PBEsol gives Pd4Te3SeS4 in P1 a mean Te–neighbor distance (3 nearest neighbors) of 2.534 Å.
revPBE gives InTaO4 in Cmcm a ΔEf of -2.20 eV/atom.
r²SCAN predicts that the (010) face of Nb2AsP in Imm2, No. 44 (8.5 Å film) has a WF of 4.65 eV.
LDA gives AgMgZn in Cmcm a V/N of 16.7 A^3/atom.
r2SCAN+rVV10 gives the (11-20) surface of Al3As2Sb in P3m1 (4.1 Å film) (remark: doubtful: it includes the strain energy of another functional's geometry) a surface energy γ of 0.68 J m-2.
PBEsol predicts that a neutral Ni-on-Y antisite defect in half-Heusler YNiBi (24-atom cell, from the pure elements) has a defect formation energy of 4.35 eV.
HSE03 gives Ba6N2BiSb in P-6m2, No. 187 (remark: doubtful: it includes the strain energy of another functional's geometry) an enthalpy of mixing ΔH_mix from the P63/mmc end members Ba3NSb and Ba3NBi of 0.901 meV per atom.
LDA gives the (11-20) face of Sn2SeTe in R-3m, No. 166 (6.6 Å film) a WF of 4.62 eV.
PBE gives the (010) face of OsSbSe in P21/c, No. 14 (9.5 Å film) a WF of 4.53 eV.
PBEsol gives a (100) film of Fe2Ni3 (about 7 Å thick ({211} on the underlying cubic axes), with Mn for the outermost Fe) a magnetic moment per atom of 1.67 Bohr magnetons per atom.
PBEsol gives the (11-20) face of BiPd in P63/mmc, No. 194 (8.5 Å film) a WF of 4.38 eV.
r²SCAN gives the (110) face of rutile germanium oxide in P42/mnm, No. 136 (12.5 Å film) a calculated band gap of 2.28 eV. In experiments on bulk GeO2 (rutile, P42/mnm), the band gap is 4.68 eV.
HSE03 gives the (001) face of rock-salt ytterbium monotelluride (12.5 Å film) (remark: 4f levels left out) a calculated band gap of 2.10 eV. As measured, bulk YbTe (Fm-3m) has a band gap of 2.0 eV.
GFN1-xTB (tight binding) gives SnSi3GeC3 in Cm a V/N of 14.5 A^3/atom.
PBE0@PBE gives a free-standing 2D crystal of InGaSSe in R3m, No. 160 (1 layer) a calculated minimum direct band gap of 3.498 eV.
PBE gives the (110) face of cubic boron arsenide (8.5 Å film) an ionization energy of 5.19 eV.
r²SCAN predicts that a N substitutional on O (site 6 of 10) in Ta3VO10 in Pm, No. 6 (5% N) has an a of 3.928 Å, a cell parameter along the b axis of 3.788 Å, a c-axis length of 12.73 Å, an average distance from the dopant site to its 2 nearest neighbors of 2.009 Å and a relative change in mean atomic volume of 0.868 %.
PBE predicts that F substituting for O (5-fold site) in BaTiO3 in P4mm (under -2.4% of biaxial strain in the (001) plane, 1 in 18) has a substitution energy E_sub of -0.16 eV.
WC gives the (110) face of potassium triselenide in Cmc21, No. 36 (12.0 Å film) (remark: doubtful: it includes the strain energy of another functional's geometry) a surface energy γ of 0.21 J m-2.
LDA gives the (110) face of Ti2NbN3 in I4/mmm, No. 139 (8.6 Å film) a DOS near EF (about ±0.2 eV) of 0.473 states/eV per atom.
r²SCAN gives a free-standing 2D crystal of hexagonal gallium(II) telluride in P63/mmc, No. 194 (1 layer) a calculated band gap of 1.85 eV. Measurements on GaTe (P63/mmc) find a smallest direct gap of 1.45 eV (film, optical transmission).
PBEsol predicts that a neutral Pb vacancy in Pb2SSe in R-3m (28-atom cell, from the pure elements) has a defect formation energy of 2.26 eV.
PBE gives the (100) face of Ga3PAsSb in Imm2, No. 44 (6.2 Å film) (remark: doubtful) a WF of 4.66 eV.
GFN1-xTB (tight binding) gives a P substitutional on S (site 6 of 8) in NbW2MoS8 in Cm, No. 8 (12.5% P) (remark: doubtful: it relaxed to a cell whose proportions differ from the given one's by over 8%) a DOS near EF (about ±0.4 eV) of 0.274 states/eV per atom.
HSE06+D3(BJ)-ATM predicts that the (010) face of TiVO4 in Pmn21, No. 31 (11.1 Å film) has a WF of 4.96 eV.
SevenNet-0 (machine-learned potential) predicts that sodium bismuth fluoride in R-3m, No. 166 has a ΔEf of -2.52 eV/atom.
PBEsol gives a Te substitutional on Se in zinc-blende cadmium selenide in F-43m, No. 216 (1 in 16) (remark: doubtful) a substitution energy E_sub of 0.44 eV.
WC gives a B substitutional on N (next to 4 Nb and 2 Ta) in TaNbN2 in Imm2, No. 44 (25% B) a DOS near EF (about ±0.4 eV) of 0.545 states/eV per atom.
PET-OMat-S (machine-learned potential) gives orthorhombic palladium monosilicide a V/N of 15.1 A^3/atom. In the lab, it shows a volume of 14.65 Å³/atom (diffraction).
PBE predicts that WMoGe2Si2 in P1, No. 1 has a DOS near EF (about ±0.4 eV) of 0.198 states/eV per atom.
PBEsol gives a N substitutional on O (6-fold site) in A-type scandium(III) oxide (5.56% N) an a of 3.358 Å, a c-axis length of 5.533 Å, an average distance from the dopant site to its 6 nearest neighbors of 2.387 Å and a relative change in mean atomic volume of 0.329 %.
HSE06 predicts that a free-standing 2D crystal of WMoSe4 (remark: doubtful: the step to a band edge, which was taken from another method's bands, may not hold here) has a CBM depth below vacuum of 5.06 eV.